DFT results

compound & symmetry & system & theory & remark & result & observed \\
\hline
high quartz (silicon dioxide) & - & +2% biaxial strain in the (10-10) plane & HSE06@PBE & - & calculated E$_{g}$ 7.4 eV & unstrained SiO2 (quartz, P3121): band gap = 9.0 eV (approximate) \\
RuMoN$_{2}$ & R$\bar{3}$m & at 8 GPa & r2SCAN meta-GGA & - & calculated E$_{g}$ 0.0 eV & - \\
WMo$_{3}$Te$_{8}$ & Imm2 & at 1.5 GPa & HSEsol & - & calculated smallest valence-to-conduction band gap at the same k-point 1.315 eV & - \\
γ-copper iodide & F$\bar{4}$3m & - & GFN1-xTB (tight binding) & - & V/N 30 Å³ per atom & volume = 27.74 Å³/atom (diffraction) \\
Mo$_{4}$S$_{5}$SeTe$_{2}$ & Cm & +1.5% biaxial strain in the (100) plane, other dimensions held & rev-vdW-DF2 & - & energy relative to the unstrained structure 5.880 meV atom⁻¹; average in-plane stress (tensile positive) 3.139 GPa & - \\
Ga$_{3}$Li & Pm$\bar{3}$m & -2.4% biaxial strain in the (111) plane, other dimensions held & PET-OMAD-S (machine-learned potential) & without LO-TO splitting & highest optical phonon frequency at Γ 333 1/cm & - \\
H$_{2}$MnFeO$_{4}$ & Pmc2$_{1}$ & -1% uniaxial strain along [010] & r2SCAN meta-GGA & - & net magnetic moment μ 0.1 μB per atom & - \\
Al$_{2}$GaInO$_{6}$ & #146 & under biaxial strain of -2% in the (10$\bar{1}$0) plane & DFT (PBE) & - & V/N 10 Å³ per atom & - \\
hexagonal zinc telluride & P6$_{3}$mc & - & revPBE+D3(BJ) & - & min. optical phonon freq. at Γ (imag. as negative) 32.46 1/cm & - \\
AgAlSTe & R3m & - & SCAN & - & calculated E$_{g}$ 0.0 eV & - \\
CdCuO$_{2}$ & P4/mmm & - & revTPSS & doubtful: it includes the strain energy of another functional's geometry & formation energy per atom -0.6 eV atom⁻¹ & - \\
GeSn$_{5}$N$_{8}$ & Pm & +3% shear strain between [001] and [010] & DFT (PBE) & - & energy relative to the unstrained structure 1.387 meV atom⁻¹; shear stress τ 0.901 GPa & - \\